ordered Hf₀.₂₅Ti₀.₇₅N (#12), W_Ti (site 2 of 3), sublattice concentration 1/18 | DFT (r2SCAN) | density of states within about 0.4 eV of the Fermi level 0.388 states/eV per atom
Cl5 Cs2 Tl1(1 0 0) surface (#107), 11.6 Å slab | HISS+SOC | electron affinity 4.29 eV
As3 B2 In2 P1(0 1 0) surface (#8), 5.6 Å slab | hybrid DFT (HSE06) | calculated smallest direct gap 0.673 eV
calcium wolframate (CaWO₄) (#88), Sc_W, sublattice concentration 1/8 | PBEsol+SOC | net spin moment of the cell 2.999 μB | largest spin moment on one atom 0.498 μB | largest orbital moment on one atom, in size 0.004 μB
S2 Sc1 Se3 Si1 Y5 (#8) | DFT (r2SCAN) | volume 22.7 Å³ per atom
Hf2IrAl8 (P4/mmm) | N12 | density of states within about 0.4 eV of the Fermi level 0.363 states/eV per atom
Hf1 N5 Nb1 Zr3 (#107), F_N (next to 4 Hf, 1 Nb and 1 Zr), sublattice concentration 1/25 | DFT (r2SCAN) | density of states within about 0.4 eV of the Fermi level 0.296 states/eV per atom
ordered Cd₀.₄Zn₀.₆S₀.₂Te₀.₈(11-20) surface (#160), 6.5 Å slab | HISS | electron affinity 3.33 eV
Cu1 Ga1 Ge1(1 1 0) surface (#216), 4.1 Å slab | HISS+SOC (remark: doubtful) | density of states within about 0.2 eV of the Fermi level 0.336 states/eV per atom
Ag1 Te6 Ti3 (#148) | hybrid DFT (HSE06) (remark: doubtful: it includes the strain energy of another functional's geometry) | formation energy -0.70 eV per atom
rock-salt sodium hydride(0 0 1) surface, 9.6 Å slab | r2SCAN+D3(BJ) | electron affinity 0.65 eV
Ba5 Ca1 (#189) | hybrid DFT (HSE06) | formation energy 0.03 eV per atom
Au3 Bi1 In1 Sb1 (#11), neutral Vac_Bi, supercell of 24 atoms | rev-vdW-DF2 | density of states within about 0.4 eV of the Fermi level 0.407 states/eV per atom
GeSi4C2 (Cm), neutral H interstitial, 42-atom cell, from the pure elements | PET-MAD-S 1.6 (machine-learned potential) | formation energy 1.15 eV
trilead tetraoxide (Pb₃O₄) (#55), Ru_Pb (site 2 of 2), sublattice concentration 1/12 | hybrid DFT (HSE06) | calculated widest gap near the Fermi level 1.160 eV | calculated gap between filled and empty levels 1.160 eV; vs expt.: undoped Pb3O4 (red lead, P42/mbc): band gap 2.14 eV
Ga2 La1 Pd5 Y1 (#123), neutral La_Y, 36-atom cell, μ_i = μ_i(pure element) | r2SCAN+rVV10+SOC (remark: doubtful: it includes the strain energy of another functional's geometry) | formation energy -0.09 eV
S4 Sn1 Te1 (#31), Bi_Te, sublattice concentration 1/4 | HSE06+D3(BJ) (remark: doubtful) | calculated widest gap near the Fermi level 0.794 eV | net spin moment of the cell 1 μB
Al4 Au1 Ba2 Pd1 (#38), neutral Vac_Au, 32-atom cell, μ_i = μ_i(pure element) | PET-OMat-S (machine-learned potential) | formation energy 2.19 eV
Ti4Ir3 (P-1), (010) surface, 11.5 Å film | DFT (r2SCAN) | surface energy 2.05 J/m²
nickel monosilicide (NiSi) (#59) | DFT (r2SCAN) | lattice constant a 2.948 Å | lattice constant b 3.284 Å | lattice constant c 4.671 Å | density 6.373 g/cm³ | mean distance to the nearest neighbour 2.335 Å | shortest distance between two atoms 2.335 Å; vs expt.: a = 3.021 Å (synchrotron powder XRD, on the paper's own axes); NiSi (B31 (MnP type), Pnma): density 5.86 g/cm³
Ge1 Nb2 Si2 Ta1 Ti3 (#38) | r2SCAN+SOC | density of states within about 0.4 eV of the Fermi level 0.733 states/eV per atom
Hf2 Rh4 Sc1 Zn1(10-10) surface (#166), 6.4 Å slab | MACE-MPA-0 (machine-learned potential) | surface energy 1.78 J/m²
CuGeAsS (R3m), (11-20) surface, 5.7 Å film | DFT (LDA) | density of states within about 0.2 eV of the Fermi level 0.364 states/eV per atom
S1 Se6 Zn7 (#44), neutral S_Se (site 2 of 3), supercell of 28 atoms | DFT (r2SCAN) | mean outward shift of the defect site's first shell of neighbours -0.087 Å | largest shift of a host atom 0.096 Å